Computed values

Crystal; Symmetry; System; expt.; Theory; Remark; Result
Ag2S (silver sulfide); Pn-3m, #224; -; Ag2S (P21/c): volume 18.93 Å³/atom (diffraction); DFT (PBEsol); -; volume 25 Å³ per atom
CrB-type calcium monosilicide; -; (001) surface, film 5.8 angstroms in thickness; -; DFT (PBE); -; density of states within about 0.2 eV of the Fermi level 1.109 states/eV per atom
YSc3InN5; I4mm, #107; (110) surface, film 4.6 angstroms in thickness; -; DFT (LDA); doubtful: it includes the strain energy of another functional's geometry; surface energy 1.2 J/m²
TaW2SnSe3S5; P3m1, #156; neutral Se vacancy (next to 3 Ta), periodic cell with 48 atoms; -; PBE+D3(BJ); -; density of states within about 0.4 eV of the Fermi level 0.258 states/eV per atom
BaSrNb2O6; P4/mmm; neutral O vacancy (4-fold site), 30-atom cell, from the pure elements; -; DFT (r2SCAN); doubtful: it includes the strain energy of another functional's geometry; formation energy 6.8 eV
ZrTi4N5; R-3m; neutral Zr vacancy, 40-atom cell; -; DFT (r2SCAN); -; "mean outward shift of the defect site's first shell of neighbours 0.038 Å; largest shift of a host atom 0.081 Å"
CoNiGeSi; P4mm, #99; (110) surface, film 6.6 angstroms in thickness; -; optB88-vdW; -; work function 4.7 eV
CoCu; P-6m2, #187; -; -; DFT (PBE); -; "density of states within about 0.2 eV of the Fermi level 0.971 states/eV per atom; mean Fermi velocity 3.259 10⁵ m/s; spin polarisation near the Fermi level -65.35 %; shear modulus (Hill average) 65.90 GPa; Young's modulus (Hill average) 174.8 GPa; elastic constant C11 290.9 GPa"